- CoNiSe2 [P-3m1, no. 164]: DFT-r2SCAN ρ_calc 6.89 g/cc, energy above the lowest-energy combination of other phases 65 meV atom⁻¹, E_coh 3.87 eV per atom
- Os2ZrSi [Fm-3m]: r2SCAN+rVV10 total magnetic moment per atom 0.00 μB per atom
- AgTaKr2Cl6 [Fm-3m]: DFT-r2SCAN volume per atom 27.7 Å3/atom
- SiH3I [Cmc2_1, no. 36]: r2SCAN+D4 ρ_calc 2.59 g/cc, energy above the lowest-energy combination of other phases 6 meV atom⁻¹
- LiScSi2O6 [C2/c]: AFQMC on the volume (with the RPA's size correction and r2SCAN's curve) volume from auxiliary-field quantum Monte Carlo 10.97 Å3/atom, B_AFQMC 111 GPa; vs lab value: volume 11.02 Å³/atom (diffraction), bulk modulus 111 GPa (clinopyroxene HT-C2/c)
- BaSrO2 [P-6m2]: HSEsol total magnetic moment per atom 0.00 μB per atom
- Bi3CeO4Br4 [Pmm2, no. 25]: r2SCAN+rVV10 ρ_calc 7.59 g/cc, E_coh 4.21 eV per atom
- As8P8Te4 [P-1, no. 2]: DFT-r2SCAN electronic contribution to the dielectric constant 8.10, lowest optical phonon frequency at Γ 26 cm-1, maximum phonon frequency ω_max at Γ (with NAC) 450 cm-1
- Tl3PS3 [R3m]: r2SCAN+rVV10 bulk modulus 28 GPa
- Cl6O8F4 [P-1, no. 2]: DFT-HSE06 calculated band-gap energy 3.87 eV
- ZrTi2Ru [P4/nmm]: DFT-r2SCAN total magnetic moment per atom 0.00 μB per atom
- RhNiP [P-62m, no. 189]: DFT-r2SCAN formation energy from the elements -0.64 eV per atom